Simulation summary

When ordered SnS₁.₅Te₀.₅ (P3m1) is calculated with rVV10, the lowest optical phonon at the zone centre (negative if imaginary) is 22.98 cm⁻¹.
We ran WC on MnCo2Ge (Fm-3m) (+0.8% uniaxial strain along [111]) and found that its density of states within about 0.2 eV of the Fermi level is 0.327 states/eV per atom, its mean Fermi velocity is 4.958 10⁵ m/s, its spin polarisation near the Fermi level is 97.96 % and its largest spin moment on one atom is 2.926 μB. Measurements on unstrained MnCo2Ge (Fm-3m) find an ordered moment of 3.25 μB (for Mn, XMCD).
When CuZnGaSe₃ (Cm) is calculated with DFT (LDA) (remark: without LO-TO splitting), the highest zone-center phonon is 267 cm-1.
When GeTiO₄ (C222₁) is calculated with rigid-ion Morse (force field) (remark: doubtful), the volume is 22.0 Å³/atom.